Simulation summary

At the PBE level, Al4C3 (aluminum carbide) (space group R-3m) (at the lattice parameters of Ga4C3) shows a ⟨d_NN⟩ of 2.035 Å and a first-shell ⟨d⟩ at the Al site of 2.100 Å.

Experimentally, TiPtSi (Pnma) has a = 6.336, b = 3.802, c = 7.337 Å (powder XRD, on the paper's own axes). At the r²SCAN level, TiPtSi (space group Pnma) ((100) biaxial strain, ε = -1.2%) shows a unit cell dimension a of 6.424 Å, a unit-cell edge length b of 3.751 Å, a c-axis lattice parameter of 7.261 Å, a calculated density of 10.29 g/cm³, a ⟨d_NN⟩ of 2.452 Å and a shortest bond length from Ti to its first coordination sphere of 2.621 Å.

At the PET-OMat-S+D3(BJ) (machine-learned potential) level, ScBiSe2Te (space group R3m) (remark: without LO-TO splitting) shows a highest optical phonon frequency at Γ of 242 cm^-1.

According to r2SCAN+D3(BJ), WNbSe2Te2 (space group P3m1) has an atomic volume of 23.8 Å^3/atom.

According to PBE+U, Eu4Co3Ga16 (space group P4/mmm) has a net magnetic moment μ of 0.00 μ_B/atom.

At the PBE level, Hf2CrN3 (space group P-3m1) shows an electronic density of states near the Fermi level (within about 0.4 eV) of 0.351 states/eV per atom, a spin polarisation near the Fermi level of 6.86 % and a maximum site-projected spin moment of 2.434 Bohr magnetons.

According to PBE, TaP (tantalum phosphide) (space group Fm-3m) has an electronic density of states near the Fermi level (within about 0.2 eV) of 0.687 states/eV per atom and an average v_F of 7.259 10⁵ m/s.

Measurements on CuGaS2 (I-42d) find a density of 4.35 g/cm³ (chalcopyrite) and a = 5.36 Å (298 K). At the PBEsol level, chalcopyrite copper gallium sulfide (space group I-42d) shows a calculated density of 4.407 g/cm³, a ⟨d_NN⟩ of 2.285 Å, a unit cell dimension a of 5.310 Å, a c-axis lattice parameter of 10.55 Å and an average S-site bond length (4 nearest neighbors) of 2.295 Å.